MgHg2ZnTeS3 (Cm) was studied in GGA-PBEsol, where its average volume per atom equals 25.1 Å^3/atom.
Ca2MgF6 (I4/mmm) was studied in OFR2, where its average volume per atom equals 12.0 Å^3/atom.
PtCu4 (I4/m) was studied in MS-B86bl, where its average volume per atom equals 12.2 Å^3/atom.
Hf4InGaO2 (P-6m2) was studied in GGA-PBEsol, where its average volume per atom equals 15.6 Å^3/atom.
In3Sn2GeSb3 (R3) was studied in vdW-DF3-opt1, where its average volume per atom equals 27.7 Å^3/atom.
Within GGA-PBEsol, MgCdZn2S4 (I-42m) (-0.75% uniaxial strain along [110]) is found to have an average volume per atom of 21.2 Å^3/atom.
Sr2PbSnO6 (P21/c) (at 12 GPa) was studied in HSE06 hybrid DFT, where its average volume per atom equals 12.9 Å^3/atom.
Within GGA-PBEsol, Ti4GeSi7 (P4mm) is found to have an average volume per atom of 14.2 Å^3/atom.
Within revPBE0+SOC, Ga2PSb (R3m) (+2.4% biaxial strain in the (0001) plane) is found to have an average volume per atom of 25.7 Å^3/atom.
MgSc2SnO6 (R3) (at 8 GPa) was studied in r2SCAN meta-GGA, where its average volume per atom equals 11.0 Å^3/atom.
Within LAK, LaZrB4 (P6/mmm) is found to have an average volume per atom of 12.2 Å^3/atom.
Measurements on ReSi (P213) find a volume of 13.61 Å³/atom (diffraction). ReSi (P213) was studied in MACE-MPA-0 (machine-learned potential), where its average volume per atom equals 14.0 Å^3/atom.
Cu2Ga2Se3S (C2) was studied in r2SCAN meta-GGA, where its average volume per atom equals 21.0 Å^3/atom.
H6O2ICl (R3m) (-2% biaxial strain in the (0001) plane) was studied in r2SCAN+D3(BJ), where its average volume per atom equals 13.7 Å^3/atom.
Within PET-OMat-S (machine-learned potential), L12 PtNi3 (Pm-3m) (+2% biaxial strain in the (110) plane) is found to have an average volume per atom of 12.4 Å^3/atom.
Within rVV10, ScInS3 (P21/m) is found to have an average volume per atom of 25.0 Å^3/atom.
AgCd2AlSe4 (I-42m) was studied in PET-MAD-S 1.6 (machine-learned potential), where its average volume per atom equals 26.6 Å^3/atom.
Within HSE06 hybrid DFT, titanium tin carbide (R3m) is found to have an average volume per atom of 14.7 Å^3/atom.
Within SCAN+rVV10, MgCd4SSe4 (Imm2) is found to have an average volume per atom of 27.1 Å^3/atom.
Within r2SCAN meta-GGA, Cs2KRbCa4Sb4 (I4mm) is found to have an average volume per atom of 42.1 Å^3/atom.
Within r2SCAN+rVV10+SOC, CaAgAl4Ge2 (R-3m) is found to have an average volume per atom of 20.2 Å^3/atom.
Within DFT-LDA, W3Mo3Al2 (P-4m2) is found to have an average volume per atom of 14.9 Å^3/atom.
Pt3TeS2Se3 (Cm) was studied in rVV10, where its average volume per atom equals 21.8 Å^3/atom.
Experimentally, AuBr (I41/amd) has a volume of 27.85 Å³/atom (diffraction). AuBr (I41/amd) was studied in GGA-PBEsol, where its average volume per atom equals 27.8 Å^3/atom.